Simulation summary

[SG4] In6 N1 P2 Ti6 [C2/m]: calculated energy gap = 0.0 eV
[OFR2] PdAuAgSn2 [P3m1]: density of states N(E) averaged over approximately EF ± 0.2 eV = 0.316 states/eV per atom
[GGA-PBEsol] Mo-Al compound MoAl5 [P6322]: cell volume per atom = 15 Å³/atom; vs lab value: volume 15.43 Å³/atom (diffraction)
[HSE] Mo-Nb-W-Ag compound Mo3NbW2Ag2 [Pmm2], at a pressure of 3 GPa (remark: doubtful: it relaxed to a cell whose proportions differ from the given one's by over 8%): density of states N(E) averaged over approximately EF ± 0.2 eV = 0.636 states/eV per atom
[PET-OMat-S (machine-learned potential)] Pt-Mg compound Pt2Mg3 [P-3m1]: formation enthalpy = -0.7 eV per atom
[GAM] Cd5ZnS4Te2 [P3m1]: cell volume per atom = 30 Å³/atom
[GGA-PBEsol] rutile-type palladium(II) fluoride [P42/mnm], initial symmetry Pnnm: formation enthalpy = -1.0 eV per atom; vs lab value: formation enthalpy -495 kJ/mol, or -1.71 eV per atom (at 298 K, by solution calorimetry)
[BEEF-vdW] Ta-Rh compound TaRh2 [Immm], with the lattice vectors of TaPt2: calculated energy gap = 0.0 eV
[GGA-PBEsol] Ba-Au compound BaAu5 [P6/mmm] (remark: without LO-TO splitting): highest optical phonon frequency at Γ = 148 cm^-1
[PBEsol+D3(BJ)] rhombohedral phosphorus, uniaxial strain ∥ [1-100]: -0.5%: density of states N(E) averaged over approximately EF ± 0.2 eV = 0.192 states/eV per atom, average Fermi velocity = 6.375 10⁵ m/s
[MACE-MPA-0 (machine-learned potential)] Ru-Ni-Ga compound Ru2NiGa2 [I4mm]: elastic tensor component C44 = 96.65 GPa, Poisson's ratio νH in the Hill approximation = 0.341, polycrystalline longitudinal sound velocity = 5.346 km s⁻¹, transverse wave speed cT in a polycrystalline solid = 2.628 km s⁻¹, θD^el = 371.0 K
[BEEF-vdW] Ti-W-Cu compound Ti3WCu3 [R3m] (remark: doubtful: it includes the strain energy of another functional's geometry): formation enthalpy = 0.1 eV per atom
[vdW-DF2] Cu2 Hg1 Pb1 S3 Se1 [P1], P1 atomic arrangement with 50% mixed pairs: density of states N(E) averaged over approximately EF ± 0.4 eV = 0.425 states/eV per atom
[MS-PBEl] barium strontium manganese oxide (BaSrMnO4) [I4mm] (remark: doubtful): directionally averaged hole effective mass (harmonic mean) = 1.663 m0
[GGA-PBEsol] Fe3Cu [Fm-3m]: cell volume per atom = 11 Å³/atom
[evGW0@r2SCAN] rubidium barium chloride (RbBaCl3) [R-3], with the lattice vectors of RbPbCl3: calculated energy gap = 8.2 eV
[HSE] Ge1 O3 Pd1 [C2/m]: calculated minimum direct band gap = 2.772 eV, median ħω of optical transitions = 8.481 eV
[r²SCAN] silica (SiO2) [P1] (remark: doubtful): directionally averaged hole effective mass (harmonic mean) = 4.683 m0
[rVV10] C2H6Cl2SO [P21] (remark: doubtful): directionally averaged hole effective mass (harmonic mean) = 2.268 m0
[HISS] Ba2Ag6In [P-3m1]: density of states N(E) averaged over approximately EF ± 0.2 eV = 0.400 states/eV per atom
[r²SCAN] magnesium zirconium telluride (MgZrTe2) [P63/mmc]: electron band mass = 0.64 m0
[SOGGA] Ca2 Ge1 S3 [C2/c]: absorption edge at α = 10 μm⁻¹ = 2.363 eV, reflectance at 589 nm = 30.22 %, optical constant n at 589 nm = 3.442, extinction coefficient at 589 nm = 0.012, optical constant n at 193 nm = 1.525, extinction coefficient at 193 nm = 1.748
[mBEEF] tantalum selenide (TaSe5) [Cmcm], (100)-plane biaxial strain: -0.5%: density of states N(E) averaged over approximately EF ± 0.4 eV = 0.319 states/eV per atom
[optB88-vdW] calcium silver antimonide (CaAgSb) [Pnma]: calculated energy gap = 0.0 eV
[r²SCAN] Hf-Ga compound Hf5Ga3 [P63/mcm], with the lattice vectors of Y5Ga3: density of states N(E) averaged over approximately EF ± 0.4 eV = 0.828 states/eV per atom
[optPBE-vdW] calcium bismuth fluoride (CaBiF6) [P-3]: density of states N(E) averaged over approximately EF ± 0.4 eV = 0.857 states/eV per atom
[HSE] W-Co compound WCo2 [C2/m]: density of states N(E) averaged over approximately EF ± 0.2 eV = 0.587 states/eV per atom
[optB88-vdW] N1 S2 [P42nm]: calculated minimum direct band gap = 1.618 eV
[r²SCAN] W2Ru5 [R-3m]: density of states N(E) averaged over approximately EF ± 0.2 eV = 1.075 states/eV per atom
[rSCAN] As1 Ga5 N2 P2 [Imm2]: electron band mass = 0.11 m0
[GGA-PBEsol] Al4 As6 In3 Sb1 [Imm2]: electron band mass = 0.05 m0
[r2SCAN+rVV10] SrHfPb2O6 [F-43m]: electron band mass = 0.37 m0